Simulation summary

At the r2SCAN meta-GGA level, MgHgTe2 (space group #160) shows a mean atomic volume of 34.6 A^3/atom.
According to r2SCAN meta-GGA, K2MgH4 (space group #139) has a bulk modulus K of 24 GPa.
At the HSE06 hybrid DFT level, magnesium hexafluorotitanate (space group #148) shows a theoretical energy band gap of 7.04 eV.
According to r2SCAN meta-GGA, Bi3ScO6 (space group #148) has a G of 44 GPa and an E-modulus of 113 GPa.
At the r2SCAN meta-GGA level, the (111) surface of YPtSb (space group F-43m) (remark: may be polar) shows an E_surf of 1.48 J/m².
At the r²SCAN+rVV10 level, AgGaTeS (space group #9) shows a mean atomic volume of 25.3 A^3/atom.
According to AFQMC on the volume (with the RPA's size correction), SrAl2Se4 (space group Cccm) has a B_AFQMC of 36.2 GPa, a V0 (AFQMC) of 26.40 A^3/atom and a relative AFQMC correction to the equilibrium volume of -2.7 %.
At the r2SCAN meta-GGA level, the (110) surface of Sc4Ir7Ge6 (space group #229) shows an E_surf of 1.97 J/m².
According to r2SCAN meta-GGA, the (111) surface of rhodium has an E_surf of 2.27 J/m².
At the r2SCAN meta-GGA level, SrCa(O2)2 (space group #5) shows a mean atomic volume of 13.8 A^3/atom.
According to r²SCAN, Reuss's bound at 300 K, TiTa2B2 (space group #127) has a r2SCAN Reuss-averaged bulk modulus at 300 K of 239.1 GPa.
According to HSE06 hybrid DFT, alacranite (As8S9) (space group P2/c) has a theoretical direct gap Eg^dir of 2.40 eV.
At the derived from the RPA on formation and cohesion (on r²SCAN's orbitals) level, ilmenite-type cadmium metagermanate shows a RPA formation energy per O atom of -2.79 eV.
According to r2SCAN meta-GGA, epsilon-titanium monoxide has a D_calc of 5.17 g/cm3, a formation energy ΔEcp relative to the most competing phases of -70 meV atom⁻¹, an E_coh of 6.57 eV per atom and a Fermi-level density of states of 0.09 per eV per atom. In experiments on TiO (NaCl structure, Fm-3m), the density is 4.93 g/cm³ (about 16% of lattice sites vacant). In experiments on TiO (phase not stated), the cohesive energy is 1238.8 kJ/mol (standard enthalpy of atomisation at 298 K).
According to r²SCAN+rVV10, Zn5Se4S (space group #82) has a ΔHf of -0.85 eV per atom.
At the r2SCAN meta-GGA level, Mn12Ge4N3 (space group #83) shows a ΔHf of -0.34 eV per atom.
At the r2SCAN meta-GGA level, SbP3O9 (space group #9) shows a D_calc of 3.07 g/cm3, a formation energy ΔEcp relative to the most competing phases of 0 meV atom⁻¹ and an E_coh of 5.04 eV per atom.
At the HSE06 hybrid DFT level, Cd2OTe (space group #122) shows a theoretical energy band gap of 0.44 eV.
At the diffusion Monte Carlo on cohesion (with LDA's fixed nodes, against r²SCAN) level, Si2C6H18S (space group #15) shows a diffusion Monte Carlo correction to the cohesive energy of 0.03 eV per atom.
According to r2SCAN meta-GGA, Nb4O5 (space group Cmmm) has a bulk modulus K of 229 GPa.
According to G₀W₀@HSE06 with spin-orbit coupling, Ga2Te5 (space group I4/m) has an E_inv (G0W0, negative for inverted bands) of 2.14 eV and a G0W0 class margin of 2.14 eV.
According to r2SCAN meta-GGA, CsTlSe2 (space group #15) has a ΔHf of -0.80 eV per atom.
According to r2SCAN meta-GGA, MgPd (space group #123) has a mean atomic volume of 15.7 A^3/atom. In experiments on MgPd (Pm-3m), the volume is 15.78 Å³/atom (diffraction).
According to r2SCAN meta-GGA, Ti2TaSn (space group #63) has a D_calc of 9.17 g/cm3, a formation energy ΔEcp relative to the most competing phases of -9 meV atom⁻¹, an E_coh of 5.45 eV per atom and a Fermi-level density of states of 0.86 per eV per atom.
According to r2SCAN meta-GGA, the (11-2) surface of Ba3PdIn2 (space group #15) has an E_surf of 0.48 J/m².
At the r²SCAN+rVV10 level, the (102) surface of CdZnTe2 (space group #122) shows an E_surf of 0.40 J/m².
According to r2SCAN meta-GGA, the (11-22) surface of Ba2H3I (space group #164) has an E_surf of 0.42 J/m².
According to r2SCAN meta-GGA, SrCa2Sb2 (space group P-3m1) has a mean atomic volume of 36.5 A^3/atom.
According to r²SCAN+rVV10, SrAu2SnS4 (space group #23) has a D_calc of 6.07 g/cm3, a formation energy ΔEcp relative to the most competing phases of 57 meV atom⁻¹ and an E_coh of 3.97 eV per atom.
According to r²SCAN+rVV10, AgGaTe2 (space group I-42d) has a D_calc of 5.96 g/cm3, a formation energy ΔEcp relative to the most competing phases of -25 meV atom⁻¹ and an E_coh of 3.10 eV per atom. In the lab, AgGaTe2 (I-42d) shows a density of 6.05 g/cm³ (chalcopyrite, X-ray) and a cohesive energy of 2.81 eV per atom (mass spectrometry).
At the r2SCAN meta-GGA level, K2Mn3O7 (space group #2) shows a bulk modulus K of 87 GPa.
At the r2SCAN meta-GGA level, Hg3Al2Se6 (space group R3) shows a D_calc of 6.12 g/cm3, a formation energy ΔEcp relative to the most competing phases of 42 meV atom⁻¹ and an E_coh of 2.74 eV per atom.